DFT results

compound & symmetry & system & functional & remark & result & experiment \\
\hline
CsSnBrCl2 & P4/mmm & - & GW (G₀W₀@LDA) & - & calculated bandgap 1.19 eV & CsSnBrCl2 (alloy, Pm-3m): band gap = 2.42 eV (diffuse reflectance) \\
Hg3S2Se & I-4m2, no. 119 & - & PBE+D3(BJ) & - & minimum optical phonon frequency ω_min at the Γ point (imaginary modes negative) 16.10 cm⁻¹ & - \\
CdSn4S5 & I4/mmm & -0.75% biaxial strain in the (001) plane & vdW-DF-C09 & - & calculated bandgap 0.00 eV & - \\
Zn2SnGeO6 & R3 & - & rigid-ion Morse (force field) & - & minimum optical phonon frequency ω_min at the Γ point (imaginary modes negative) 133.6 cm⁻¹ & - \\
Y8MnGa3 & P63mc, no. 186 & - & GGA-PBE & - & cell volume per atom 25.6 Å3/atom & - \\
BaMo2As2 & I4/mmm, no. 139 & - & GGA-PBE & - & density of states within about 0.2 eV of the Fermi energy 0.660 states/eV per atom & - \\
ferroelectric orthorhombic zirconium(IV) oxide & - & - & r2SCAN meta-GGA & - & cell volume per atom 11.4 Å3/atom & volume = 11.28 Å³/atom (diffraction) \\
plumbous oxide & Pmn21, no. 31 & +0.8% (010) biaxial strain & DFT-LDA & doubtful & cell volume per atom 17.9 Å3/atom & unstrained PbO (P4/nmm): volume = 19.67 Å³/atom (182 K, diffraction) \\
PbGeSi2O8 & C2/m, no. 12 & - & DFT-LDA & - & electron effective mass m* 0.26 m₀ & - \\
K2Ge2CS & P3m1, no. 156 & - & SevenNet-l3i5 (machine-learned potential) & - & enthalpy of formation 0.04 eV atom⁻¹ & - \\
SnSiSe4 & P2, no. 3 & - & PBE0 & - & calculated bandgap 2.54 eV & - \\
WSi3O8 & C2, no. 5 & - & GGA-PBE & doubtful: a missing or small moment may come from starting with too little spin, or none & cell volume per atom 15.5 Å3/atom & - \\